According to HSE06, NaMgBi (Pnma) has a computed VBM–CBM gap of 0.55 eV.
At the HSE06 level, Ca2PtO4 (Pbam) shows a computed VBM–CBM gap of 2.81 eV.
According to r2SCANh, LuTaO₄ (I4₁md) has a computed VBM–CBM gap of 4.79 eV.
According to HSE06, AgHgSBr (Pmc21) has a computed VBM–CBM gap of 2.59 eV.
At the HSE06 level, CaPtSb (Pnma) shows a computed VBM–CBM gap of 0.00 eV.
In experiments on Cs2AgSbBr6 (Fm-3m), the band gap is 1.64 eV (double perovskite, indirect). According to HSE06, Cs2AgSbBr6 double perovskite (Fm-3m) has a computed VBM–CBM gap of 1.56 eV.
According to HSE06, Cs₃BiF₆ (P2₁/c) has a computed VBM–CBM gap of 6.31 eV.
According to r²SCAN, HfTa₂W₂C₅ (P6₃/mmc) has a computed VBM–CBM gap of 0.00 eV.
According to r2SCANh, Ba2TiSnO6 (Fm-3m) has a computed VBM–CBM gap of 4.36 eV.
At the GW (G0W0@r2SCAN) level, Ra₃(O₂)F₄ (C2/m) (start: r²SCAN) shows a computed VBM–CBM gap of 5.66 eV.
At the HSE06 level, Rb2KScF6 (P21/c) shows a computed VBM–CBM gap of 8.74 eV.
At the HSE06 level, CsTl₂I₄ (I4/mmm) shows a computed VBM–CBM gap of 1.20 eV.
Experimentally, K2PtI6 (P4/mnc) has an optical gap of 1.36 eV (powder). At the HSE06 level, K₂PtI₆ (P4/mnc) shows a computed VBM–CBM gap of 1.45 eV.
According to HSE06, Tl₂CaTe₂ (R3̄m) has a computed VBM–CBM gap of 1.02 eV.
At the r²SCAN level, CsRbCaBr₂Cl₂ (Cmcm) shows a computed VBM–CBM gap of 5.25 eV.
According to r2SCAN+D4, S₂Cl₃ (P1̄) has a computed VBM–CBM gap of 2.60 eV.